Calculated properties

When a sheet of triclinic MoTe₄Br (P1̄, #2) (2 ML) is calculated with r²SCAN+rVV10, the theoretical smallest direct gap is 1.155 eV.
We ran PW91 on orthorhombic ordered Mg₀.₅Zn₀.₅O (Pmc2₁, #26) and found that its theoretical smallest direct gap is 2.065 eV. As measured, Mg0.5Zn0.5O (alloy, P63mc) has a band gap of 4.5 eV (film).
We ran DFT-LDA on rhombohedral GaAlNAs(112̄0) surface (R3m, #160) (t_film = 7.1 Å) and found that its theoretical smallest direct gap is 0.817 eV.
When rhombohedral InGaO₃ (R3c, #161) is calculated with HSE06@PBE, the theoretical smallest direct gap is 3.354 eV. When InGaO3 (β-Ga2O3 type, C2/m) is measured, the band gap is 3.3 eV (approximate).
When orthorhombic GeZrO₄(100) surface (Cmmm, #65) (t_film = 6.6 Å) is calculated with HSE06@PBE, the theoretical smallest direct gap is 3.238 eV.
When monoclinic Na₂Ag₃Cl₅(010) surface (C2/m, #12) (t_film = 7.9 Å) is calculated with PBE+D3, the theoretical smallest direct gap is 2.214 eV.
When a (110) film of silicon(IV) sulfide (roughly 10 angstroms thick) is calculated with HSE06@PBE, the theoretical smallest direct gap is 3.603 eV.
When orthorhombic PbHfS₃(010) surface (Pnma, #62) (t_film = 7.6 Å) is calculated with hybrid DFT (HSE06), the theoretical smallest direct gap is 2.763 eV.
We ran TPSS on monoclinic BiSbSeTe₂ (Cm, #8) (remark: doubtful: the gap is so narrow that the bands may be crossed or inverted) and found that its theoretical smallest direct gap is 0.061 eV.
We ran HSE06@PBE on monoclinic MgZn₂S₃ (Cm, #8) and found that its theoretical smallest direct gap is 3.762 eV.
We ran PBE0@PBE on rhombohedral ordered Rb₀.₅K₀.₅Cl (R3̄m, #166) and found that its theoretical smallest direct gap is 7.206 eV.
When cubic dicopper oxide(111) surface (Pn3̄m, #224) (t_film = 4.9 Å) is calculated with hybrid DFT (HSE06), the theoretical smallest direct gap is 2.076 eV. In the lab, bulk Cu2O (Pn-3m) shows a band gap of 2.1 eV (direct).
We ran HSE06@PBE on monoclinic GeSi₂(100) surface (C2/m, #12) (11.8 Å thick hydrogen-passivated film) and found that its theoretical smallest direct gap is 1.592 eV.
We ran HSE06@PBE on theta-aluminium oxide(100) surface (t_film = 17.4 Å) and found that its theoretical smallest direct gap is 6.475 eV. In experiments on bulk Al2O3 (sapphire, R-3c), the band gap is 8.86 eV (perpendicular orientation).
We ran PBE+D3(BJ) on monoclinic GaAl₃As₃Sb(010) surface (Cm, #8) (t_film = 6.1 Å) (remark: doubtful: the gap is so narrow that the bands may be crossed or inverted) and found that its theoretical smallest direct gap is 0.204 eV.
When rocksalt sodium hydride is calculated with DFT (PBEsol), the theoretical smallest direct gap is 4.514 eV.
When trigonal B₃As₂Sb(112̄0) surface (P3m1, #156) (t_film = 7.0 Å) is calculated with HSEsol, the theoretical smallest direct gap is 1.414 eV.
When a sheet of monoclinic ordered W₀.₅Mo₀.₅Te₂ (C2/m, #12) (2 ML) is calculated with PBE0@PBE, the theoretical smallest direct gap is 2.137 eV.
We ran hybrid DFT (HSE06) on hexagonal lanthanum(III) oxide (P3̄m1, #164) and found that its theoretical smallest direct gap is 5.494 eV. In experiments on La2O3 (C-form, Ia-3), the optical gap is 5.6 eV (film, onset of strong absorption, UV absorption edge).
We ran DFT (PBEsol) on scheelite hafnium germanate(001) surface (t_film = 5.3 Å) and found that its theoretical smallest direct gap is 3.466 eV.
We ran PBE0@PBE on the (110) surface of TlI (Fm-3m) (15.1 Å film) and found that its theoretical smallest direct gap is 3.795 eV. When bulk TlI (Cmcm) is measured, the band gap is 2.87 eV (single crystal, 2 K, polarised reflectance).
We ran DFT (r2SCAN) on tetragonal ordered Na₂S₀.₅Se₀.₅(101) surface (P4/mmm, #123) (t_film = 7.7 Å) and found that its theoretical smallest direct gap is 2.803 eV.
When gamma-lithium metaaluminate(001) surface (t_film = 9.4 Å) is calculated with HSE06@PBE, the theoretical smallest direct gap is 5.518 eV.
When w-boron nitride(112̄0) surface (t_film = 7.7 Å) is calculated with HSE06@PBE, the theoretical smallest direct gap is 5.729 eV. Measurements on BN (hexagonal layered, P63/mmc) find a smallest direct gap of 6.36 eV (film, 300 K, photocurrent excitation spectroscopy).
When a sheet of monoclinic WMoS₂Se₂ (Cm, #8) (5 ML) is calculated with DFT (PBEsol), the theoretical smallest direct gap is 1.330 eV. As measured, WMoS2Se2 (alloy, P63/mmc) has an optical gap of 1.74 eV (nanostructure, UV-Vis absorbance).
When the (100) surface of GaAl2P3 (I-4m2) (3.9 Å film) is calculated with DFT (PBE), the theoretical smallest direct gap is 2.273 eV.
When monoclinic ordered CdS₀.₇₅Se₀.₂₅(010) surface (Cm, #8) (t_film = 6.4 Å) is calculated with PBE0@PBE, the theoretical smallest direct gap is 3.485 eV.
When a (10-10) film of gallium(III) antimonide (roughly 11 angstroms thick) is calculated with HSE06@PBE, the theoretical smallest direct gap is 1.224 eV.
When a sheet of α-stannous oxide (P4/nmm, #129) (5 ML) is calculated with PBE+D3(BJ) (remark: doubtful: the gap is so narrow that the bands may be crossed or inverted), the theoretical smallest direct gap is 1.732 eV. Experimentally, bulk SnO (P4/nmm) has a smallest direct gap of 2.27 eV.
When a sheet of orthorhombic magnesium dichloride (Pmma, #51) (2 ML) is calculated with r²SCAN+D3(BJ), the theoretical smallest direct gap is 5.339 eV. As measured, bulk MgCl2 (R-3m) has a band gap of 9.2 eV.
When wurtzite cadmium(II) telluride(112̄0) surface (P6₃mc, #186) (t_film = 11.7 Å) is calculated with HSE06@PBE, the theoretical smallest direct gap is 2.033 eV. As measured, CdTe (P63mc) has a band gap of 1.47 eV (film, UV-Vis absorption).
We ran HSE06@PBE on diaspore (HAlO2) (Pnma) and found that its theoretical smallest direct gap is 7.878 eV.